DFT-HSE06 predicts that orthorhombic Mo2NiCuAl4 intermetallic [Amm2, no. 38] has a volume of 13.7 A^3/atom.
DFT-PBEsol predicts that tetragonal NbPt5Pd2 intermetallic [I4/mmm, no. 139] (same cell size and shape as NbPt5Cu2) has a calculated electronic band gap of 0.00 eV.
DFT-r2SCAN gives tetragonal Ti4FeCu3 intermetallic [P4/mmm, no. 123] (remark: doubtful) a stiffness matrix element C13 of 120.5 GPa, a stiffness matrix element C33 of 169.9 GPa, a stiffness matrix element C44 of 56.63 GPa, a largest local magnetic moment (spin contribution) of 1.708 μ_B, a ν_VRH of 0.358 and a vL (polycrystal) of 5.509 km s⁻¹.
DFT-PBEsol gives Mg2ZrPbO6 [R3] a stiffness matrix element C33 of 209.2 GPa, a stiffness matrix element C44 of 75.04 GPa, a ν_VRH of 0.279, a vL (polycrystal) of 6.217 km s⁻¹, a transverse wave speed cT in a polycrystalline solid of 3.443 km s⁻¹ and an elastic Debye temperature θD of 502.1 K.
DFT-PBEsol gives Sr3V2O8 [C2] a volume of 13.8 A^3/atom. Experiment gives Sr3V2O8 (R-3m) a volume of 14.10 Å³/atom (diffraction).
v2-sregTM predicts that cubic Ru7Al intermetallic [Fm-3m, no. 225] has a calculated electronic band gap of 0.00 eV.
BLYP predicts that orthorhombic RuCo7 intermetallic [Pmmm, no. 47] (remark: doubtful: it includes the strain energy of another functional's geometry) has a heat of formation of 0.10 eV per atom.
DFT-r2SCAN predicts that Pt3Al [Pm-3m] (+2% biaxial strain in the (111) plane, other dimensions held) has an electronic DOS in a window of about ±0.2 eV centered on the Fermi energy of 0.691 states/eV per atom, a mean magnitude of the group velocity on the Fermi surface of 3.893 10⁵ m/s and a mean in-plane stress σ∥ (positive = tensile) of 10.04 GPa.
DFT-r2SCAN predicts that hexagonal diiron silicide [P-62m, no. 189] has an electronic DOS in a window of about ±0.2 eV centered on the Fermi energy of 0.402 states/eV per atom, a spin polarization around the Fermi energy of -66.42 % and a largest local magnetic moment (spin contribution) of 2.546 μ_B.
r2SCAN+D3(BJ) predicts that triclinic C22H18O2 [P-1, no. 2] (under 1 GPa pressure) has a volume of 8.4 A^3/atom. Experimentally, C22H18O2 (P-1) at ambient pressure has a volume of 9.35 Å³/atom (100 K, diffraction).
MVS gives cubic Ba2BiTaO6 [Fm-3m] (at 10 GPa) a hole effective mass mh* harmonically averaged over directions of 0.341 m0.
vdW-DF-C09 predicts that ZnIrF6 [R-3] (remark: doubtful: it includes the strain energy of another functional's geometry) has a heat of formation of -1.90 eV per atom.